Calculated properties

According to PET-OMat-S+D3(BJ) (machine-learned potential), ScNbO4 (space group C2/m, no. 12) (remark: without LO-TO splitting) has a maximum zone-center phonon frequency (no LO-TO splitting) of 855 cm⁻¹.
According to HSE12+SOC, HfNb2RuN4 (space group P3m1, no. 156) has a density of electronic states g(E) within roughly 0.2 eV on either side of the Fermi level of 0.094 states/eV per atom.
According to HSE06, CsAu3Se2 (space group P-3m1, no. 164) has a mass density of 7.092 g/cm3, an average nearest-neighbor distance of 2.692 Å, a length of lattice vector a of 6.431 Å, a c-axis lattice parameter of 5.763 Å and a ⟨dNN⟩ (Se site, 3-fold coordination) of 2.444 Å. Experimentally, it has a = 6.281 Å (single crystal, single-crystal diffraction).
At the PET-MAD-S 1.6 (machine-learned potential) level, Sc2Ru3In (space group Cmmm, no. 65) (remark: without LO-TO splitting) shows a maximum zone-center phonon frequency (no LO-TO splitting) of 257 cm⁻¹.